Simulation summary

Within r2SCAN meta-GGA, La2AuGa (P2_1/m) is found to have a bulk resistivity times mean free path along the axis where the product is largest of 35.8 ×10⁻¹⁶ Ω m².

CsH6I3 (P-1) was studied in r2SCAN+rVV10, where its cesium 5p occupation number per atom equals 6.0, its occupied Cs 5p band center relative to the valence band maximum equals -7.17 eV, its hydrogen 1s occupation number per atom equals 1.0, its occupied H 1s band center relative to the valence band maximum equals -4.79 eV, its iodine 5p occupation number per atom equals 5.3 and its occupied I 5p band center relative to the valence band maximum equals -0.83 eV.

ordered Hg0.5Cd0.5O (R-3m) was studied in HSE06 hybrid DFT, where its computed Eg^dir equals 1.93 eV, its bandgap calculated with spin–orbit coupling (SOC) equals 1.96 eV and its computed SOC-corrected minimum direct gap equals 1.96 eV.

Within r2SCAN meta-GGA, TiGeSb (P4/nmm) is found to have a real dielectric function ε1(633 nm) of 22 and an imaginary dielectric function ε2(633 nm) of 24.

Experiment gives TaAs (I41md) a field gradient asymmetry of 0.558 (for Ta, at the Ta site, at 4.2 K, by nuclear quadrupole resonance, on powdered single crystals). Within r2SCAN meta-GGA, WC-type tantalum arsenide is found to have a principal EFG component Vzz at the Ta site of -1.67 ×10²¹ V/m², an electric field gradient asymmetry η at the tantalum nucleus of 0.00, a magnitude of the Ta quadrupole coupling constant of 128 MHz, a highest ν_NQR(Ta) of 27.4 MHz, a principal EFG component Vzz at the As site of -0.40 ×10²¹ V/m² and an electric field gradient asymmetry η at the arsenic nucleus of 0.00.

Mo2Fe5SiB2 (P4/mbm) was studied in r2SCAN meta-GGA, where its V/N equals 10.3 Å^3/atom.

Within r2SCAN meta-GGA, CaRhAl4 (Pmma) is found to have an ε2^inter(0.5 eV) of 27, an ε2^inter(0.75 eV) of 14, an ε2^inter(1 eV) of 9.4, an ε2^inter(1.25 eV) of 8.5, an ε2^inter(1.5 eV) of 15 and an ε2^inter(2 eV) of 33.

ordered Ba0.75Ca0.25Se (P4/mmm) was studied in r2SCAN+rVV10, where its DOS effective mass md* of the conduction band equals 0.68 m_e, its electron effective density of states (Nc) at 300 K equals 1.4e+19 per cm³, its spacing of the two lowest CBs equals 0.00 eV, its effective mass of holes equals 0.83 m_e, its valence band DOS mass equals 2.3 m_e and its valence-band effective DOS at 300 K equals 9e+19 per cm³.